Crystal	Symmetry	Case	expt.	Method	Remark	Result
GaAlO3	Cm	-	-	DFT (PBEsol)	-	average volume per atom 10.0 Å³ per atom
Co2PtNi5	P4/mmm, tetragonal	-	-	DFT (PBEsol)	-	average volume per atom 11.1 Å³ per atom
TaW	R-3m, rhombohedral	-	-	DFT (PBEsol)	-	average DOS within approximately ±0.2 eV of the Fermi level 1.128 states/eV per atom; Fermi-surface average of vF 4.813 10⁵ m/s
SnSi7	P-43m	+1.5% uniaxial strain along [110]	-	DFT (PBEsol)	doubtful: the gap is so narrow that the bands may be crossed or inverted	computed bandgap 0.07 eV
ZrS2	P-3m1, trigonal	(0001) in-plane biaxial strain of -0.5%	unstrained ZrS2 (1T trigonal (phase I), P-3m1): highest zone-centre phonon = 332.7 cm⁻¹ (powder, Raman scattering)	PBE+D3(BJ)	without LO-TO splitting	highest optical phonon frequency at Γ 328 cm-1
MoPt	P-3m1	-	-	DFT (r2SCAN)	-	formation energy 0.09 eV/atom
Sn3GeSe4	I4/mmm	-	-	DFT (PBEsol)	-	average volume per atom 25.1 Å³ per atom
Be12V	I4/mmm, tetragonal	(001) in-plane biaxial strain of -1%	-	DFT (PBEsol)	-	average DOS within approximately ±0.4 eV of the Fermi level 0.231 states/eV per atom; spin polarization ratio near the Fermi energy -1.82 %; maximum site-projected spin moment 0.209 μ_B; E_strained − E_unstrained 1.902 meV/atom; average in-plane normal stress (+ tensile, − compressive) -3.476 GPa
Na2TaNbO6	R3, rhombohedral	-	-	DFT (PBE)	-	B0 115 GPa
Ni3Ag3Sn2	Pmm2	-	-	DFT (PBE)	-	average DOS within approximately ±0.2 eV of the Fermi level 0.612 states/eV per atom
CdZn2S3	P3m1, trigonal	in the unit cell of CdZn2Se3	-	DFT-LDA	-	mean NN distance 2.430 angstrom; average of the 4 shortest interatomic distances from the S site 2.482 angstrom
MgS	P3m1, trigonal	(0001) in-plane biaxial strain of +1%	-	DFT (r2SCAN)	-	E_strained − E_unstrained 1.537 meV/atom; average in-plane normal stress (+ tensile, − compressive) 1.074 GPa
KMgNiO6I	P312, trigonal	(0001) in-plane biaxial strain of +2.4%	-	mBJ	-	electron band mass 1.30 m0
Ag2TaNbO6	R3, rhombohedral	(11-20)-plane biaxial strain: +2%, cell clamped out of plane	-	DFT (PBE)	-	E_strained − E_unstrained 7.978 meV/atom; average in-plane normal stress (+ tensile, − compressive) 5.145 GPa
K2Na2OCl2	I4/mmm, tetragonal	-	-	DFT (PBEsol)	without LO-TO splitting	highest optical phonon frequency at Γ 419 cm-1
BaCaCu2O4	Amm2, orthorhombic	-	-	DFT (PBEsol)	-	computed bandgap 0.00 eV
Tl2Ga2Se3Te	R3m	-	-	optB88-vdW	doubtful: it includes the strain energy of another functional's geometry	formation energy -0.28 eV/atom
Ga2Al2SnO8	C2/m, monoclinic	-	-	DFT (r2SCAN)	-	formation energy -2.48 eV/atom
Ga2AlN3	I-4m2	-	-	MACE-MPA-0 (machine-learned potential)	-	B0 161 GPa
SbGa3PAs3	Pm, monoclinic	-	-	PBE+SOC	-	computed bandgap 0.00 eV
GeSi2O6	C222, orthorhombic	+2% strain along the [100] axis, no transverse cell relaxation	-	DFT (PBE)	-	E_strained − E_unstrained 3.245 meV/atom; stress along the uniaxial loading direction (positive for tension) 3.676 GPa
MgCd2Te3	P3m1, trigonal	(0001) in-plane biaxial strain of +1%	-	DFT (PBEsol)	-	average volume per atom 34.3 Å³ per atom
Y2GeSnO7	Cm, monoclinic	-	-	optB88-vdW	doubtful	hole conductivity effective mass (directional harmonic mean) 2.422 m0
fcc VH2	-	-	-	DFT (PBEsol)	-	Hill-averaged Poisson ratio 0.281; aggregate compressional wave velocity VP 8.124 km s⁻¹; transverse elastic wave velocity in the polycrystal 4.486 km s⁻¹; Debye temperature from elastic constants 818.0 K